Q: What does DFT (r2SCAN) give for TcFe14Co (space group Cmmm)?
A: The total magnetic moment per atom is 2.38 Bohr magnetons per atom.

Task: estimate the optB86b-vdW result for Pd2Se3 (space group Pmmn).
Answer: total magnetic moment per atom 0.00 Bohr magnetons per atom

Task: estimate the DFT (LDA) result for CoNiSi4 (space group P4/mmm).
Answer: total magnetic moment per atom 0.00 Bohr magnetons per atom

Q: What does PBE0 give for Ca3La2YAg3F18 (space group P3)?
A: The total magnetic moment per atom is 0.00 Bohr magnetons per atom.

Task: estimate the r2SCANh result for Ba7SnNb16O48 (space group Fmm2).
Answer: total magnetic moment per atom 0.00 Bohr magnetons per atom

Task: estimate the HSE06+D3 result for CuZn2InSe4 (space group I-42m).
Answer: total magnetic moment per atom 0.00 Bohr magnetons per atom

Q: What does DFT (r2SCAN) give for Fe6CoSi (space group R-3m)?
A: The total magnetic moment per atom is 2.12 Bohr magnetons per atom.

Task: estimate the DFT (r2SCAN) result for CdPo (space group F-43m).
Answer: total magnetic moment per atom 0.00 Bohr magnetons per atom

Q: What does DFT (r2SCAN) give for Co5Al3 (space group Cmmm)?
A: The total magnetic moment per atom is 0.75 Bohr magnetons per atom.

Task: estimate the r2SCAN+rVV10 result for BaCu2Te2 (space group Pnma).
Answer: total magnetic moment per atom 0.00 Bohr magnetons per atom

Task: estimate the DFT (r2SCAN) result for Sr3HfSn12O16 (space group P1).
Answer: total magnetic moment per atom 0.00 Bohr magnetons per atom

Q: What does hybrid DFT (HSE06) give for ZrSi53 (space group F-43m)?
A: The total magnetic moment per atom is 0.00 Bohr magnetons per atom.

Q: What does hybrid DFT (HSE06) give for NaLa2CuW4O16 (space group P1)?
A: The total magnetic moment per atom is 0.00 Bohr magnetons per atom.

Q: What does DFT (r2SCAN) give for HfTi2O6 (space group C2/m)?
A: The total magnetic moment per atom is 0.00 Bohr magnetons per atom.

Task: estimate the DFT (r2SCAN) result for Bi16Ti15SnO56 (space group P-1).
Answer: total magnetic moment per atom 0.00 Bohr magnetons per atom

Task: estimate the r2SCAN+rVV10 result for La4Ge3 (space group I-43d).
Answer: total magnetic moment per atom 0.00 Bohr magnetons per atom

Q: What does r2SCANh give for Na2ZnBr4 (space group Pnma)?
A: The total magnetic moment per atom is 0.00 Bohr magnetons per atom.

Q: What does DFT (r2SCAN) give for NiPt15Se16 (space group Fmmm)?
A: The total magnetic moment per atom is 0.00 Bohr magnetons per atom.

Q: What does DFT (r2SCAN) give for Sr2CoRu3Si4 (space group P-4m2)?
A: The total magnetic moment per atom is 0.00 Bohr magnetons per atom.

Q: What does DFT (r2SCAN) give for RbCu2Sb2 (space group I4/mmm)?
A: The total magnetic moment per atom is 0.00 Bohr magnetons per atom.

Q: What does DFT (r2SCAN) give for K6Zn4O6(O2) (space group P-1)?
A: The total magnetic moment per atom is 0.00 Bohr magnetons per atom.

Task: estimate the r2SCAN+rVV10 result for CaHo2Te2Se2 (space group P2/m) (remark: 4f moments left out).
Answer: total magnetic moment per atom 0.00 Bohr magnetons per atom

Q: What does DFT (r2SCAN) give for LiCu2PS4 (space group I-42m)?
A: The total magnetic moment per atom is 0.00 Bohr magnetons per atom.

Task: estimate the DFT (r2SCAN) result for Hf3Fe8Al (space group R3m).
Answer: total magnetic moment per atom 1.25 Bohr magnetons per atom

Task: estimate the r2SCAN+U result for Sr16BiCo7Nb8O48 (space group P-1).
Answer: total magnetic moment per atom 0.03 Bohr magnetons per atom

Q: What does DFT (r2SCAN) give for ScFe2 (space group Fd-3m)?
A: The total magnetic moment per atom is 1.11 Bohr magnetons per atom.
Experiment gives ScFe2 (P63/mmc) a net moment of 0.967 μB/atom (at 4.2 K, by magnetometry).

Task: estimate the DFT (r2SCAN) result for ordered ZrSn0.5Si1.5 (space group C2221).
Answer: total magnetic moment per atom 0.00 Bohr magnetons per atom

Q: What does DFT (r2SCAN) give for Ag16Hg8Ge7WS32 (space group P1) (remark: the magnetic order is undecided)?
A: The total magnetic moment per atom is 0.03 Bohr magnetons per atom.

Q: What does hybrid DFT (HSE06) give for La8GaAl7O24 (space group Pm-3m)?
A: The total magnetic moment per atom is 0.00 Bohr magnetons per atom.

Q: What does HSE06+D3 give for CdAlSbTe (space group Pmm2)?
A: The total magnetic moment per atom is 0.00 Bohr magnetons per atom.

Q: What does DFT (r2SCAN) give for Ca4Ir6O19 (space group I23)?
A: The total magnetic moment per atom is 0.00 Bohr magnetons per atom.

Q: What does DFT (r2SCAN) give for Ti2Cd (space group I4/mmm)?
A: The total magnetic moment per atom is 0.00 Bohr magnetons per atom.